DFT results

AgAlTiTe4 in I-4 / MACE-MPA-0 (machine-learned potential) / average volume per atom 34.0 Å³ per atom
C8H6S2 in P21/c, +1.5% [001] uniaxial strain / SCAN / hole eff. mass (directional harmonic avg.) 4.729 m_0
C4H8N3O4P in P1, at 4.5 gigapascals / r2SCAN+D3(BJ) / average volume per atom 7.8 Å³ per atom; vs measured: C4H8N3O4P (P1) at ambient pressure: volume = 9.61 Å³/atom (293 K, diffraction)
Ni3Al5 in C2/m / EAM (force field) / average volume per atom 12.8 Å³ per atom
SrNiRuGe2 in I-4m2, +0.8% equibiaxial strain in (100) / DFT-PBEsol / average volume per atom 18.2 Å³ per atom
Rb2Ag2TiSe4 in C222 / DFT (r2SCAN) / average volume per atom 29.2 Å³ per atom
ordered GaSbSe1.5Te1.5 in P2/m / rVV10 / electronic density of states near the Fermi level (within about 0.2 eV) 0.438 states/eV per atom
In4Al3NSb6 in R3m / DFT (r2SCAN) / calculated energy band gap 0.00 eV